Computed values

Crystal; Symmetry; Case; Theory; Remark; Atomic volume [Å^3/atom]; experiment
WNb2ReS8; Pmm2; -; rev-vdW-DF2; -; 18.3; -
CuPt-ordered InP₀.₅As₀.₅; -; -; PBE; -; 27.8; -
zirconium disulphide; P-3m1; -1.5% biaxial strain in the (0001) plane; PBE+D3(BJ); -; 21.3; -
Pb2Ge5Si5; P3m1; +1.6% biaxial strain in the (0001) plane; PBEsol; -; 24.7; -
ScGaAl₂O₆; R3; -; PBE; -; 9.9; -
antiperovskite La₃InN; -; -3% biaxial strain in the (001) plane; MACE-MPA-0 (machine-learned potential); -; 25.8; unstrained La3InN (Pm-3m): volume = 26.96 Å³/atom (diffraction)
cadmium monosulfide; P6₃mc; +0.5% biaxial strain in the (10-10) plane; PBEsol; -; 24.9; unstrained CdS (F-43m): volume = 24.81 Å³/atom (diffraction)
Pb2SnTiO6; R3m; -; PBEsol; -; 13.0; -
CaMnO3; Pnma; -; r2SCAN; not the ground state; 10.4; -
PtIrSi₂; Pmn2₁; +2% biaxial strain in the (001) plane; PBE; -; 15.3; -
GaSb; I-4m2; -; PET-MAD-S 1.6 (machine-learned potential); -; 23.4; -
strontium aluminum tantalate; P4/mmm; -; PET-MAD-S 1.6 (machine-learned potential); -; 12.0; -
NaMgAs; P4/nmm; at 2 GPa; PBE; -; 22.5; NaMgAs (P4/nmm) at ambient pressure: volume = 23.26 Å³/atom (diffraction)
La2ScAlO6; P4/mmm; -; MACE-MPA-0 (machine-learned potential); -; 12.2; -
FeRu; P4/mmm; -1% uniaxial strain along [100]; PBEsol; doubtful; 11.6; -
GeSi6; R3m; -; Tersoff (force field); -; 20.4; -
Mg₂SnSiAs₄; I-4; -2% biaxial strain in the (110) plane; PET-OMAD-S (machine-learned potential); -; 24.9; -
BaSbCl; Cc; -; SevenNet-0+D3(BJ) (machine-learned potential); doubtful: it relaxed to a cell whose proportions differ from the given one's by over 8%; 36.8; -
Mg3Bi2; Pn-3m; -; SevenNet-0 (machine-learned potential); -; 32.3; -
Hf₂ZrTiO₈; P-42m; +1.2% biaxial strain in the (001) plane; r2SCAN; -; 10.9; -
CoPd₃; P6₃/mmc; at 4 GPa; EAM (force field); -; 13.8; -
In₂GaAlO₆; R3; -; PBE; -; 11.2; -
IrSi2; Fm-3m; -1.2% uniaxial strain along [001]; PBEsol; -; 15.2; -
ZnSnS₂; Imma; -; rev-vdW-DF2; -; 24.2; -
MgInAlO4; R3m; -; PBEsol; -; 11.2; -
SrCu₂As₂; P-3m1; +1.2% biaxial strain in the (0001) plane; r2SCAN; -; 20.8; -
NbTi₂W₃N₆; P3m1; at 2.5 GPa; r2SCAN; -; 10.0; -
ordered Ta₀.₅Nb₀.₅Sb; Imm2; -; LDA; -; 20.4; -
Th₂SbN₂; I4/mmm; -1% biaxial strain in the (001) plane; PBEsol; -; 21.7; unstrained Th2SbN2 (I4/mmm): volume = 22.25 Å³/atom (diffraction)
Sr₂HfZrO₆; P4/mbm; -; PBE; -; 14.1; -
MgRuP₂; R3m; -; PET-OMat-S (machine-learned potential); -; 20.8; -
BaCaZr₂O₆; Imm2; -; PBE; -; 14.3; -